{"formula": "alpha-molybdenum monoboride", "case": "+1% axial strain in the [001] direction", "xc": "DFT-r2SCAN", "volume [Å³/atom]": 10.3, "experimental value": "unstrained MoB (I41/amd): volume 10.23 Å³/atom (diffraction)"}
{"formula": "tetragonal FeRhPdMn", "sg": "I-4m2, No. 119", "case": "at 9 GPa", "xc": "DFT-r2SCAN", "remark": "doubtful: it relaxed to a cell whose proportions differ from the given one's by over 8%", "volume [Å³/atom]": 13.3}
{"formula": "orthorhombic scandium digermanide (ScGe2)", "sg": "Cmcm, No. 63", "xc": "DFT-HSE06", "volume [Å³/atom]": 18.3}
{"formula": "C12H24N2S2", "sg": "P-1", "xc": "HSE06+D3(BJ)", "volume [Å³/atom]": 8.9}
{"formula": "TbNiBi", "sg": "F-43m", "xc": "DFT-r2SCAN", "volume [Å³/atom]": 22.5}
{"formula": "Ta4CoCu3Al4", "sg": "Amm2", "case": "at 5 GPa", "xc": "DFT-PBEsol", "volume [Å³/atom]": 13.7}
{"formula": "orthorhombic AuS2Cl", "sg": "C222_1, No. 20", "case": "-1% axial strain in the [100] direction", "xc": "HSE06+D3", "volume [Å³/atom]": 25.1}
{"formula": "orthorhombic stannous selenide", "sg": "Pnma, No. 62", "case": "+1.5% axial strain in the [001] direction", "xc": "rev-vdW-DF2", "volume [Å³/atom]": 27.5, "experimental value": "unstrained SnSe (Fm-3m): volume 27.27 Å³/atom (diffraction)"}
{"formula": "orthorhombic Fe3PtPd2Ni2", "sg": "Amm2, No. 38", "xc": "PET-OMat-S (machine-learned potential)", "volume [Å³/atom]": 13.1}
{"formula": "Ru6Al5Si", "sg": "Cmmm", "xc": "DFT-PBEsol", "volume [Å³/atom]": 13.0}
{"formula": "tetragonal MnCuSn", "sg": "I4mm, No. 107", "case": "at 8 GPa", "xc": "DFT (LDA)", "volume [Å³/atom]": 13.8}
{"formula": "Cd4STe3", "sg": "P3m1", "xc": "DFT-r2SCAN", "volume [Å³/atom]": 32.8}